Calculated properties

[r2SCAN+rVV10] delafossite silver aluminate in R-3m: volume = 10.9 Å³ per atom; vs measured: AgAlO2 (P63/mmc): volume = 11.09 Å³/atom (diffraction)
[r2SCAN] Ga6ON5 in P3m1: volume = 11.7 Å³ per atom
[PBEsol] Nb5As4Se in P-6m2: volume = 17.2 Å³ per atom
[r2SCAN+rVV10] SrPtH4 in Immm: volume = 12.1 Å³ per atom
[r2SCAN] YRuBeB in Pna21: volume = 13.3 Å³ per atom
[r2SCAN+rVV10] stannite-type Cu2CdSiTe4: volume = 27.6 Å³ per atom
[PBEsol] Sc5Se4 in R-3m: volume = 20.6 Å³ per atom
[r2SCAN] NaBiMo2O6 in Fm-3m: volume = 12.3 Å³ per atom
[r2SCAN] Ca2AsF3 in P2221: volume = 16.5 Å³ per atom
[r2SCAN+rVV10] ReGaGe in P4/nmm: volume = 14.3 Å³ per atom
[r2SCAN] Hf5N4 in P-3m1: volume = 12.9 Å³ per atom
[r2SCAN] Ta7Fe9Sb8 in P-42m: volume = 17.2 Å³ per atom